compound	symmetry	case	functional	remark	result	experiment
LiNa3N12	C2/m, monoclinic	-	PET-MAD-S 1.6 (machine-learned potential)	-	Voigt–Reuss–Hill shear modulus 12.62 GPa; VRH Young's modulus 32.78 GPa; highest Gamma-point phonon wavenumber of the calculated cell 2201 cm-1; mixing enthalpy with respect to C2/m LiN3 and C2/m NaN3 10.60 meV per atom; VRH Poisson's ratio 0.299; longitudinal sound velocity vl (polycrystalline) 4.793 km s⁻¹	-
ZrPtAl	P-62m	-	r²SCAN	-	average volume per atom 17.8 Å³ per atom	-
In8Ag3Au(111) surface	Pm-3m, cubic	3.8 Å thin film	optB88-vdW	doubtful	density of electronic states g(E) within roughly 0.2 eV on either side of the Fermi level 0.602 states/eV per atom	-
La4Mg3Ge(110) surface	P4/mmm, tetragonal	8.3 Å thin film	r²SCAN	-	density of electronic states g(E) within roughly 0.2 eV on either side of the Fermi level 0.912 states/eV per atom	-
HfPdSi	P21/m	(010) surface, 3.9 Å film	HSE06	doubtful: it includes the strain energy of another functional's geometry	surface formation energy 2.15 J/m^2	-
Sc3BSn	R-3m, rhombohedral	-	r²SCAN	-	lattice parameter a 6.574 Å; c 8.048 Å	-
OsNaOCl4	C2/m, monoclinic	-	r²SCAN+D3(BJ)	-	density of electronic states g(E) within roughly 0.2 eV on either side of the Fermi level 0.485 states/eV per atom	-
RhTiSi	Pnma, orthorhombic	-	TM	-	formation enthalpy -1.05 eV atom⁻¹	-
CdCu2GeSTe3(010) surface	Cm, monoclinic	12.7 Å thin film	r²SCAN+D3(BJ)	-	ionization potential (IP) 5.12 eV	-
SnTiO3	P21/m	-	HSE06	-	calculated band gap Eg 3.46 eV	SnTiO3 (R-3): band gap = 1.82 eV (powder, diffuse reflectance)
AlAg2Co3(100) surface	C2/m, monoclinic	16.2 Å thin film	WC	doubtful: the cells may differ in a second way, such as a distortion that only some of them made, so their differences needn't come from the stated change	work function 3.98 eV	-
VTi2HfO8	Immm, orthorhombic	-	HISS	-	calculated band gap Eg 3.40 eV	-
IrRuLa4(100) surface	Cmmm, orthorhombic	18.8 Å thin film	HISS+SOC	-	work function 2.62 eV	-
Li3H3N2	Pm, monoclinic	O substituting for N (4-fold site), substitution level 1/8	r²SCAN	-	lattice parameter a 3.773 Å; b lattice parameter 3.402 Å; c 5.299 Å; average distance from the dopant site to its 2 nearest neighbors 1.005 Å; volumetric strain based on volume per atom 6.215 %	-
α-ZrI2	P21/m	-	PET-MAD-S 1.6+D3(BJ) (machine-learned potential)	-	average volume per atom 31.9 Å³ per atom	volume = 31.61 Å³/atom (diffraction)
Ge2SnTe4(110) surface	C2/m, monoclinic	15.5 Å thin film	r²SCAN+SOC	-	work function 4.87 eV	-
Ga4Pt3IrLa2	P-4m2, tetragonal	neutral interstitial H, 30-atom host supercell	r²SCAN+rVV10	-	density of electronic states g(E) within roughly 0.4 eV on either side of the Fermi level 0.507 states/eV per atom	-
WSc2Ba3O9	P-3m1, trigonal	neutral interstitial H, 30-atom supercell, elemental reference states	PBEsol	-	E_f 1.08 eV	-
GaRh6Mn	Pmmm, orthorhombic	-	r²SCAN	-	density of electronic states g(E) within roughly 0.4 eV on either side of the Fermi level 0.928 states/eV per atom; largest on-site spin moment 3.524 μ_B	-
NiRh3	Pm-3m, cubic	Ag substituting for Ni, substitution level 1/8	HSE06	doubtful	total spin magnetic moment of the cell 28.89 μ_B	-
WCa2O5	C2, monoclinic	Ag substituting for Ca, substitution level 1/8	r²SCAN+D3(BJ)-ATM	doubtful: it includes the strain energy of another functional's geometry	ΔE_sub 7.58 eV	-
Bi2CaO6	P-31m, trigonal	neutral missing Bi atom, 27-atom supercell, elemental reference states	SevenNet-0+D3(BJ) (machine-learned potential)	-	E_f 6.49 eV	-
PtCu3	I4/mmm	(100) surface, 5.6 Å film	MVS	-	work function 4.68 eV	-
CdSe	Fm-3m	Pb substituting for Cd, 1 in 16	HSE06	doubtful: it includes the strain energy of another functional's geometry	ΔE_sub 0.00 eV	-
PbHfSr2O6	P21/c, monoclinic	F substituting for O (site 2 of 3), substitution level 1/24	HSE06	-	calculated maximum bandgap in the neighbourhood of the Fermi energy 2.534 eV; calculated energy of the lowest unoccupied state relative to the highest occupied state 0.000 eV	-
AgScSrSSe2	Cmcm, orthorhombic	-	LAK	doubtful: it includes the strain energy of another functional's geometry	formation enthalpy -1.57 eV atom⁻¹	-
stannite CCdTS	I-42m, tetragonal	Pt substituting for Sn, substitution level 1/5	PBEsol	-	calculated energy of the lowest unoccupied state relative to the highest occupied state 0.000 eV	-
Cr2NbSe5S	Cm, monoclinic	-	rev-vdW-DF2	-	average volume per atom 20.1 Å³ per atom	-
Ag2Cu3Al	P2/m	(110) surface, 9.4 Å film	r²SCAN	-	density of electronic states g(E) within roughly 0.2 eV on either side of the Fermi level 0.321 states/eV per atom	-
TlFr4Br5(110) surface	I4, tetragonal	16.0 Å thin film	PBEsol	-	ionization potential (IP) 4.85 eV	-
GaCu2Pt9	P4/mmm, tetragonal	neutral missing Cu atom, 48-atom supercell, elemental reference states	optPBE-vdW	doubtful: it includes the strain energy of another functional's geometry	E_f 0.83 eV	-
TlCaBr3	P21/m, monoclinic	-	HSE06	-	average electron effective mass 0.59 m_0	-